compound & space group & case & functional & remark & formation energy from the elements [eV per atom] & experimental value \\
\hline
Mg2Cu3Ag & R-3m & - & r2SCAN+D4 & doubtful: it includes the strain energy of another functional's geometry & -0.05 & - \\
YLuO3 & Pm-3m & - & MACE-MPA-0 (machine-learned potential) & - & -3.06 & - \\
2H-SiC & P63mc & started as wurtzite & rev-vdW-DF2 & - & -0.28 & SiC (β, cubic, F-43m): formation enthalpy -65.3 kJ/mol (298 K) \\
MnNbO4 & Cmmm & - & SCAN & not the ground state; doubtful: it includes the strain energy of another functional's geometry & -2.49 & - \\
InAgSe & P4/mmm & - & optB86b-vdW & doubtful: it includes the strain energy of another functional's geometry & 0.10 & - \\
ordered K0.5Li0.5NbO3 & R3 & - & PBEsol & - & -2.61 & - \\
α-MnTe & P63/mmc & spins ferromagnetic & r²SCAN & doubtful: it includes the strain energy of another functional's geometry & -0.40 & MnTe (P63/mmc): formation enthalpy -109 kJ/mol, or -0.563 eV per atom (at 298 K, from electromotive forces at 300–450 K) \\
Sr4Fe3Au6In13 & P-6m2 & - & PBE & - & -0.28 & - \\
MoSO4 & Cmmm & - & PBEsol & - & -1.05 & - \\
Cu3Hg3P4 & P-43m & - & PET-OMAD-S (machine-learned potential) & - & 0.21 & - \\
ordered Ta0.5Nb0.5P & Imm2 & - & r²SCAN & - & -1.06 & - \\
Al3P2Sb & P3m1 & - & rSCAN & doubtful: it includes the strain energy of another functional's geometry & -0.53 & - \\
BiSbSe3 & R3m & - & MACE-MPA-0 (machine-learned potential) & doubtful: it relaxed to a cell whose proportions differ from the given one's by over 8% & 0.08 & - \\
Sn7Ge2Si7 & P3m1 & - & r2SCAN+rVV10 & doubtful: it includes the strain energy of another functional's geometry & 0.17 & - \\
Sr2LaTaO6 & Pmm2 & - & WC & - & -3.20 & - \\
Si4C3Ge & P3m1 & - & LDA & doubtful: it includes the strain energy of another functional's geometry & 0.08 & - \\
Na2TaBiO6 & P4/mmm & - & PBEsol & - & -1.82 & - \\
ScB3N4 & P-6m2 & - & LDA & doubtful: it includes the strain energy of another functional's geometry & -0.11 & - \\
Pb3SSe2 & P-3m1 & - & PBE & - & -0.55 & - \\
ordered SnS0.5Se0.25Te0.25 & Pmm2 & - & rev-vdW-DF2 & - & -0.43 & - \\
LiAuCu & Imma & - & PET-MAD-S 1.6 (machine-learned potential) & - & -0.26 & - \\
ordered CoNiSn0.5Si3.5 & Fmm2 & - & PBEsol & doubtful: it includes the strain energy of another functional's geometry & -0.42 & - \\
Ca2SO & P4/mmm & - & vdW-DF-C09 & - & -2.64 & - \\
PbHgS2 & P3m1 & - & rev-vdW-DF2 & - & -0.20 & - \\
AuHg3 & P63/mmc & - & r2SCAN+D4 & doubtful: it includes the strain energy of another functional's geometry & 0.10 & - \\
langasite-type Ba3Ga3Si2TaO14 & - & - & PBE & doubtful: it includes the strain energy of another functional's geometry & -2.66 & - \\
ZrTaN2 & P-3m1 & - & PET-OMat-S (machine-learned potential) & - & -1.18 & - \\
marcasite-type FeSe2 & Pnnm & - & LDA & doubtful: it includes the strain energy of another functional's geometry & -0.52 & formation enthalpy -108.7 kJ/mol (298 K) \\
MgHgF4 & Cmmm & - & PBE & - & -2.42 & - \\
Pb7Bi2VO12 & C2 & - & PBE+U & - & -1.53 & - \\
SbNbS4 & Cm & - & PBEsol & doubtful: it includes the strain energy of another functional's geometry & -0.54 & - \\
ReMoS2Se2 & P-6m2 & - & r²SCAN & doubtful: it includes the strain energy of another functional's geometry & -0.53 & - \\